Computed values

We ran G0W0@r²SCAN, before the exciton on hexagonal dilithium peroxide and found that its computed band gap by G0W0, before the exciton is 6.33 eV.
When OsSn [P213] (temperature: 300) is calculated with Boltzmann equation in PBEsol, the mean lattice thermal conductivity at 300 K by the Boltzmann equation in PBEsol is 2.49 W/(m K), the lattice thermal conductivity in its worst direction at 300 K by the Boltzmann equation in PBEsol is 2.49 W/(m K), the ratio of the best direction's lattice thermal conductivity to the worst's at 300 K by the Boltzmann equation in PBEsol is 1.00, the mean width of the phonons, as a share of their frequency, at 300 K by the Boltzmann equation in PBEsol is 1.96 % and the share of the lattice thermal conductivity that is tunnelling between modes at 300 K by the Boltzmann equation in PBEsol is 5.29 %.
We ran HSE06 on Zn3Hf2O7 (zinc hafnium oxide) [Cmc21, #36] and found that its computed band gap is 4.34 eV.
We ran G0W0 with spin-orbit coupling on Ba4TiSn3O12 (barium titanium tin oxide) [P4/mmm, #123] and found that its computed band gap is 2.93 eV.
We ran r²SCAN on HfTiAl [P-3m1] and found that its largest atomic moment is 1.29 μB, its magnetisation is 0.17 T, its size of the spin polarisation at Fermi level is 4 % and its lead of parallel spins over the best other order is 33 meV per magnetic atom.
When YMn6Ge6 (yttrium manganese germanide) [P6/mmm, #191] is calculated with r²SCAN+DMFT at 600 K with a fixed double counting, paramagnetic, with an assumed rate for phonons, the resistivity at 600 K by DMFT is 174 μΩ cm and the paramagnet's Seebeck coefficient at 600 K by DMFT is -5 μV/K.
We ran r²SCAN on UCoSn intermetallic [P-62m, #189] and found that its ratio of the second-greatest to the greatest of the three principal plasma energies is 0.67, its share of sunlight that a flat surface absorbs is 46 %, its transmittance of daylight through a film 200 nm thick is 0.00 %, its plasmonic quality −ε1/ε2 at 555 nm is 0.00, its reflectance at 555 nm is 56 % and its contrast of the reflectance between polarisations at 555 nm is 6 points.
We ran r²SCAN on the (20-3) face of HfMoSb4 (hafnium molybdenum antimonide) [Cm, #8] and found that its surface energy is 0.93 J/m².
We ran r²SCAN+rVV10 on Mo2SeS3 [P21/m] (temperature: 300) and found that its lattice thermal conductivity along c at 300 K by the Boltzmann equation in r2SCAN is 2.62 W/(m K).
We ran r²SCAN+U on inverse trirutile Cr2WO6 and found that its lowest optical vibration at Γ is 96 cm⁻¹.
We ran r²SCANh on LaMoO4 (lanthanum molybdenum oxide) [C2/c, #15] and found that its net moment is 0.00 μB per atom.
When beta-Y2Si2O7 [C2/m] is calculated with HSE06, the complexity factor of the holes in HSE06 is 1.8, the hole mass in HSE06, in the lightest direction is 1.85 mₑ, the hole mass in HSE06, in the heaviest direction is 4.34 mₑ, the least vertical distance from the holes' band to the next, near its edge, in HSE06 is 0.07 eV, the assured complexity factor of the holes in HSE06 is 1.1 and the assured density-of-states mass of the holes in HSE06 is 2.61 mₑ.
We ran HSE06 on zircon (ZrSiO4) (remark: without LO-TO splitting) and found that its top optical phonon is 1018 cm⁻¹. Experiment gives it a highest zone-centre phonon of 1008 cm⁻¹ (zircon, tetragonal, Raman spectroscopy).
When Ag2MgSiTe4 [I-42m, #121] is calculated with r²SCAN+rVV10, the bulk modulus is 46 GPa.
When Mn7Co intermetallic [Im-3m, #229] is calculated with r²SCAN, the net moment is 0.71 μB per atom.
We ran r²SCAN+rVV10 on In2BiAs [I-42d] and found that its energy of formation is -0.18 eV per atom.